According to PBEsol, ordered PbS₀.₅Te₀.₅ (space group R3̄m) has a lattice constant a of 4.359 Å, a lattice constant c of 21.32 Å, a density of 8.151 g/cm³, a mean distance to the nearest neighbour of 3.031 Å, a shortest distance from Te to its first shell of neighbours of 3.191 Å and a longest distance from Te to its first shell of neighbours of 3.191 Å.
At the PBE+U level, Ca₂MnF₆ (space group Cmce) shows a formation energy of -3.6 eV/atom.
At the PBEsol level, RbAgI₂ (space group P3̄m1) (at 1 gigapascals) shows a change in volume of -3.831 %.
According to PBE, MgScGaO4 (space group R3m) has a lattice constant a of 3.330 Å, a lattice constant c of 25.30 Å, a density of 4.163 g/cm³, a mean distance to the nearest neighbour of 1.990 Å, a shortest distance from Mg to its first shell of neighbours of 1.981 Å and a longest distance from Mg to its first shell of neighbours of 2.009 Å.
At the revTPSS level, LiNi2Si (space group P63/mmc) (remark: doubtful) shows a density of states within about 0.2 eV of the Fermi level of 0.555 states/eV per atom.
According to PBE, B2 ScAl (space group Pm-3m) (+4.5% biaxial strain in the (111) plane, other dimensions held) (remark: without LO-TO splitting) has a highest zone-center phonon frequency of 274 cm-1.
According to PBEsol, ordered PdSe₁.₅S₀.₅ (space group P2₁) (+1% strain applied along the [010] axis) (remark: doubtful) has a density of states within about 0.4 eV of the Fermi level of 0.260 states/eV per atom.
At the PET-MAD-S 1.6 (machine-learned potential) level, PtPd3SiGe3 (space group Pm) (-1% biaxial strain in the (001) plane) shows an energy relative to the unstrained cell of 1.936 meV/atom and a mean in-plane stress, positive in tension of -1.961 GPa.
At the Stillinger-Weber (force field) level, Zn₆S₅Te (space group Cm) (+1% strain applied along the [100] axis) shows an energy relative to the unstrained cell of 0.548 meV/atom and a uniaxial stress, positive in tension of 0.828 GPa.
According to PET-MAD-S 1.6 (machine-learned potential), Cu₂GeSTe₂ (space group P3m1) (remark: without LO-TO splitting) has a highest zone-center phonon frequency of 208 cm-1.
According to PBE, WAl₂ (space group P6₃/mmc) has a density of states within about 0.4 eV of the Fermi level of 0.694 states/eV per atom.
According to PBEsol, Pb4Sn2P2O13 (space group Imm2) has a hole mass (harmonic mean over directions) of 0.863 m_e.
According to PBEsol, InGa2Sb3 (space group C222) has a formation energy of -0.1 eV/atom.
At the PBE+D3(BJ) level, ordered W₀.₅Mo₀.₅Se₂ (space group P6̄m2) (biaxial ε_∥ = +2.4%, (0001) plane) shows a strain normal to the (0001) plane of -0.913 %.
At the optB88-vdW level, W2N (space group P-31m) shows a volume of 13 Å³/atom.
At the PBE level, Tm5Cr21B4 (space group P6/mmm) shows a volume of 14 Å³/atom.
According to PBEsol, HfSn2SiO8 (space group Cmmm) has a hole mass (harmonic mean over directions) of 1.763 m_e, a shear modulus (Hill average) of 110.6 GPa, a Young's modulus (Hill average) of 284.1 GPa, a Poisson's ratio (Hill average) of 0.284 and a longitudinal speed of sound in a polycrystal of 7.162 km/s.
According to RPBE, RuCuAl (space group F-43m) (+1.5% biaxial strain in the (111) plane) has a volume of 16 Å³/atom.
At the PBEsol level, Pb₂ZrSnO₆ (space group Amm2) (-2.25% biaxial (100) strain at constant perpendicular cell length) shows a mean distance to the nearest neighbour of 2.114 Å, a shortest distance from O to its first shell of neighbours of 1.972 Å and a longest distance from O to its first shell of neighbours of 2.113 Å.
At the LDA (VWN) level, beta-indium monoselenide shows a calculated band gap of 0.1 eV. In experiments on it, the band gap is 1.34 eV (single crystal, 17 K, optical absorption edge).
At the GLLB-SC level, ordered Si₀.₅Ge₂.₅N₄ (space group Pm) (biaxial ε_∥ = +1.5%, (010) plane) shows a calculated smallest direct gap of 3.699 eV.
At the GW (G0W0 from PBE) level, SiC₃ (space group P4̄m2) shows a calculated smallest direct gap of 2.782 eV.
According to SevenNet-l3i5 (machine-learned potential), Ca₂ZnGe (space group Fmmm) has a bulk modulus of 39 GPa.
According to PBEsol, HfZrVN3 (space group P-3m1) (P-3m1 order with 0% unlike pairs) (remark: doubtful: it includes the strain energy of another functional's geometry) has an energy relative to the P3m1 order of 3.966 meV/atom.
At the SevenNet-0 (machine-learned potential) level, La2NiTi3O10 (space group I-4m2) shows a volume of 12 Å³/atom.
At the PBEsol level, ordered Ta₀.₅Nb₀.₅Ir (space group P4/mmm) (biaxial ε_∥ = -0.8%, (001) plane) shows a strain normal to the (001) plane of 0.730 %.
According to GW (G0W0 from PBE), 2H-WSSe (space group P6₃mc) (remark: doubtful) has a calculated smallest direct gap of 2.200 eV. In experiments on WSSe (alloy, P63/mmc), the optical gap is 1.77 eV (1 layer, micro-photoluminescence peak).
At the PBE level, YAlIn₂N₄ (space group Pmm2) (in the unit cell of YSc₂AlN₄) shows a calculated smallest direct gap of 0.698 eV.
At the HSE06 level, Ba₂GaVO₆ (space group Pmm2) shows a calculated smallest direct gap of 2.871 eV.
At the WC level, CdRhGe₃ (space group I4mm) shows a calculated band gap of 0.0 eV.
According to PBE, In₃PAs₂ (space group Imm2) has a density of 5.095 g/cm³, a mean distance to the nearest neighbour of 2.617 Å, a lattice constant a of 4.321 Å, a lattice constant b of 12.97 Å, a lattice constant c of 6.111 Å and a mean distance from the In site to its 4 nearest neighbours of 2.647 Å.
At the LDA level, ZnSnO₂ (space group P4mm) (remark: doubtful) shows a hole mass (harmonic mean over directions) of 0.809 m_e.